| crystal | space group | functional | elastic shear modulus [GPa] | elastic modulus (E) [GPa] | lab value |
|---|---|---|---|---|---|
| Cd3ZnO4 | R32 | r²SCAN+rVV10 | 14 | 41 | - |
| Cu3Cd2Zn2Al3Te8Se2 | P1 | DFT (r2SCAN) | 23 | 61 | - |
| BaPtAl3 | I4mm | DFT (r2SCAN) | 37 | 94 | - |
| Zr2Ge2PS | P4mm | DFT (r2SCAN) | 81 | 200 | - |
| ReSb5O12(SO4)4 | P1 | r²SCAN+rVV10 | 45 | 105 | - |
| W35C37 | Cm | DFT (LDA) | 279 | 682 | - |
| Bi6TaO12 | R-3 | DFT (r2SCAN) | 31 | 81 | - |
| CuInSe2 | Pmc2_1 | r²SCAN+rVV10 | 22 | 60 | CuInSe2 (I-42d): shear modulus 21.81 GPa (polycrystal, 295 K, from pulse-echo speeds of sound), Young's modulus 58.94 GPa (polycrystal, 295 K, from pulse-echo speeds of sound) |